LAK predicts that ScBa2TaO6 (Pmm2) has a mean electron mass of 0.76 m_e. PBEsol predicts that matlockite (PbFCl) (biaxial ε∥ = -0.75%, (001) plane) has a strain normal to the (001) plane of 0.966 %. PBE predicts that Al3B5N4P4 (Cm) (remark: doubtful: the average over energy may be far from the value at the Fermi level itself, and can even change the other way) has a density of states within about 0.4 eV of the Fermi level of 0.141 states/eV per atom. GW (G0W0@PBEsol) gives Ge4SSe3 (Pm) a calculated band gap of 1.34 eV. Experimentally, GeS0.25Se0.75 (alloy, Pnma) has a band gap of 1.27 eV (nanostructure, diffuse reflectance). PBE+D3(BJ) predicts that CdI2-type magnesium bromide has a volume of 26.3 Å³/atom. PBEsol predicts that Ba2TiSnO6 (P4/mmm) (-2.25% biaxial strain in the (001) plane, other dimensions held) (remark: doubtful) has an energy relative to the unstrained cell of 19.02 meV/atom. HSE06@PBE gives Zn2SSe (Pmn21) a calculated band gap of 2.44 eV. GFN1-xTB (tight binding) gives B3NP2 (Imm2) (biaxial ε∥ = +2%, (100) plane) a mean electron mass of 0.72 m_e.